Calculated properties

## GaAlB2N4 [Pmm2]
r²SCAN results
effective mass of electrons: 0.54 m_0

## SnBiSbSe4, sheet
HSE06 results
computed E_g (direct): 1.154 eV

## ordered Mg0.5Zn0.5O [R3m], under biaxial strain of -2.4% in the (0001) plane
RPBE results
computed E_g (direct): 1.687 eV
observed: Mg0.5Zn0.5O (alloy, P63mc): band gap 4.5 eV (film)

## Pb2SnI6 [P-3m1], under biaxial strain of +1.5% in the (0001) plane
HSE06@PBE results
computed bandgap energy: 2.5 eV

## Ta3AlC [Pm-3m]
PBEsol results
ΔH_f: -0.1 eV/atom

## TiMn5Sn2 [Amm2]
PET-OMat-S (machine-learned potential) results
lowest zone-center optical phonon frequency (negative if imaginary): 75.13 cm⁻¹

## YLuO3 [P3m1]
r²SCAN results
computed bandgap energy: 4.7 eV

## NbN (niobium(III) nitride) [P63mc], at 3 gigapascals
BLYP results
N(E) within ~0.2 eV of E_F: 0.305 states/eV per atom
average Fermi velocity: 3.205 10⁵ m/s

## LaMn2Ge2 [I4/mmm]
WC results
magnetic moment per atom: 0.8 Bohr magnetons per atom
observed: saturation moment per atom 0.624 μB (single crystal, 10 K, SQUID magnetometry)

## Ta2VCN2 [Amm2]
LAK results
N(E) within ~0.2 eV of E_F: 0.186 states/eV per atom

## HfSnO4 [Cmmm], under biaxial strain of -0.5% in the (001) plane
PBEsol results
energy difference ΔE with respect to the unstrained lattice: 0.756 meV atom⁻¹
⟨σ_∥⟩ (tension positive): -1.751 GPa

## VTe (vanadium monotelluride) [Cmcm]
PBEsol results
lattice constant a: 4.206 Å
b-axis lattice constant: 7.217 Å
length of lattice vector c: 5.463 Å
ρ: 7.151 g/cm3
mean nearest-neighbour (NN) spacing: 2.753 Å

## Ba3GeS4 [Pm-3m]
B3LYP results
computed bandgap energy: 2.2 eV

## ZrWC2 [R-3m]
PBE results
ρ: 10.74 g/cm3
mean nearest-neighbour (NN) spacing: 2.236 Å
lattice constant a: 3.195 Å
length of lattice vector c: 15.69 Å
mean W-site bond distance (CN = 6): 2.209 Å

## YSc2InN4 [I4/mmm], +4.5% [110]/[001] shear strain
r²SCAN results
hole effective mass m_h* harmonically averaged over directions: 0.423 m_0
energy difference ΔE with respect to the unstrained lattice: 10.86 meV atom⁻¹
shear stress component: 6.090 GPa

## Lu2Fe4SnSi3 [Pma2]
PBE results
lattice constant a: 5.192 Å
b-axis lattice constant: 7.276 Å
length of lattice vector c: 7.906 Å